First-principles data

Ge3Ga3Sb3SeS2 (P31m) (-1% uniaxial strain along [11-20]) was studied in rVV10, where its calculated band gap equals 0.22 eV.
Within r²SCAN, orthorhombic Ga$_{3}$HfRh$_{6}$Zr$_{2}$ (No. 71) is found to have a density of states within about 0.4 eV of the Fermi level of 0.290 states/eV per atom, a highest zone-centre vibration of the computed cell of 225.2 cm⁻¹ and an energy of mixing from HfRh2Ga and ZrRh2Ga in the I4/mmm structure of -0.135 meV/atom.
Within HSE06, triclinic AsB$_{5}$BiP$_{2}$Sb (No. 1) is found to have a calculated band gap of 1.62 eV.
orthorhombic P$_{2}$W (No. 36) ((100) in-plane biaxial strain of +1%) was studied in r²SCAN, where its lattice constant a equals 3.163 Å, its lattice constant b equals 11.29 Å, its lattice constant c equals 5.041 Å, its density equals 9.074 g/cm³, its mean distance to the nearest neighbour equals 2.279 Å and its shortest distance from P to its first shell of neighbours equals 2.172 Å. Experiment gives P2W (orthorhombic Cmc2_1, Cmc21) a = 3.164, c = 4.98 Å (powder X-ray diffraction, on the paper's own axes). Experiment gives unstrained P2W (MoP2 type, Cmc21) a density of 9.17 g/cm³.